Calculated properties

PET-OMat-S (machine-learned potential) predicts that MoPtNiAl3 (Amm2) has a cell volume per atom of 14 Å3/atom.

r2SCAN predicts that delafossite copper tantalum nitride (R-3m, rhombohedral) (+1.2% biaxial strain in the (0001) plane) has a cell volume per atom of 13 Å3/atom. When unstrained CuTaN2 (R-3m) is measured, the volume is 12.38 Å³/atom (293 K, diffraction).

PBEsol gives Au3Pb (Pmmn, orthorhombic) a cell volume per atom of 20 Å3/atom.

r2SCAN gives LuAlO3 (LuAP) (P63/mmc, hexagonal) (-0.5% biaxial strain in the (10-10) plane) a cell volume per atom of 11 Å3/atom.

PBEsol predicts that LiMgBi (P4/nmm, tetragonal) has a cell volume per atom of 23 Å3/atom.

GFN1-xTB (tight binding) predicts that Ga3P2As (Cm, monoclinic) (Cm order) has a cell volume per atom of 23 Å3/atom.

PET-OMAD-S (machine-learned potential) predicts that CuPt-ordered InGaAs2 (R3m) has a cell volume per atom of 26 Å3/atom.

PBE gives K2TaNbO6 (R3m, rhombohedral) a cell volume per atom of 13 Å3/atom.

MACE-MPA-0 (machine-learned potential) gives ScSiGeNbO8 (I-4m2, tetragonal) a cell volume per atom of 11 Å3/atom.

PBE predicts that TbCoIrGe2 (P4/nmm) has a cell volume per atom of 17 Å3/atom.

PBEsol gives CeS (Fm-3m) a cell volume per atom of 22 Å3/atom. Experiment gives it a volume of 24.11 Å³/atom (diffraction).

GFN1-xTB (tight binding) predicts that GaP (gallium phosphide) (Pa-3, cubic) has a cell volume per atom of 21 Å3/atom. In experiments on GaP (F-43m), the volume is 20.24 Å³/atom (diffraction).

PBE+U gives CoRh2O4 (cobalt rhodite) (Fd-3m, cubic) a cell volume per atom of 11 Å3/atom.

PET-OMAD-S (machine-learned potential) predicts that MgZnSnO4 (Imma, orthorhombic) (at 1.5 GPa) has a cell volume per atom of 12 Å3/atom.

PET-OMAD-S+D3(BJ) (machine-learned potential) predicts that Ga5AlP2As4 (R3) (at 2 GPa) has a cell volume per atom of 21 Å3/atom.

PET-OMAD-S+D3(BJ) (machine-learned potential) predicts that AlB3N4 (Imm2) (at 4 GPa) has a cell volume per atom of 9 Å3/atom.

EAM (force field) gives MgAg2 (Fd-3m, cubic) a cell volume per atom of 20 Å3/atom.

MACE-MPA-0 (machine-learned potential) predicts that BaAl2SnO6 (P4/mmm, tetragonal) has a cell volume per atom of 11 Å3/atom.

SevenNet-0 (machine-learned potential) predicts that InAlSn4C2 (P-6m2, hexagonal) has a cell volume per atom of 21 Å3/atom.

PBE predicts that Na8SeS3 (Pm-3m, cubic) has a cell volume per atom of 24 Å3/atom.

PET-OMat-S (machine-learned potential) predicts that W5Ge3 (P63/mcm) has a cell volume per atom of 16 Å3/atom.

PBE predicts that NaGaBiI (P63mc, hexagonal) has a cell volume per atom of 45 Å3/atom.

PBE gives FePtAs (P-62m, hexagonal) a cell volume per atom of 15 Å3/atom.

PBEsol gives beta-Ag2Te (P21/c) a cell volume per atom of 22 Å3/atom. As measured, it has a volume of 22.56 Å³/atom (297 K, diffraction).